At the DD-PBE0 level, trigonal ordered Rb3TeSe0.5S0.5 [P3, trigonal] shows a calculated smallest direct gap of 3.651 eV. At the hybrid DFT (HSE06) level, orthorhombic MgLiVO4 [Cmcm, orthorhombic] (at 2.5 gigapascals) shows a calculated band gap of 5.20 eV. As measured, MgLiVO4 (Cmcm) at ambient pressure has a band gap of 3.43 eV (powder, UV-Vis diffuse reflectance). At the DFT-PBEsol level, tetragonal MgIn2SnN4 [I-42m, tetragonal] (remark: without LO-TO splitting) shows a highest zone-center phonon of 612 cm⁻¹. According to hybrid DFT (HSE06), monoclinic ordered MgPb2S1.5Se1.5 [Cm, monoclinic] has a calculated band gap of 1.00 eV. According to hybrid DFT (HSE06), orthorhombic Ag2S (silver sulfide) [P2_12_12_1, orthorhombic] has a calculated smallest direct gap of 0.151 eV. In the lab, Ag2S (P21/c) shows a band gap of 1.1 eV. At the DFT (LDA) level, rhombohedral InSiP [R3m, rhombohedral] shows an electron effective mass of 0.18 electron masses. At the r²SCAN+rVV10 level, TlHgFCl2 [P21/m] shows a lowest optical phonon at the zone centre (negative if imaginary) of -28.65 cm⁻¹. At the BLYP level, tetragonal NbS2 (niobium disulfide) [P4_2/mnm, tetragonal] (at 2.5 gigapascals) shows a volume of 21.3 Å³ per atom.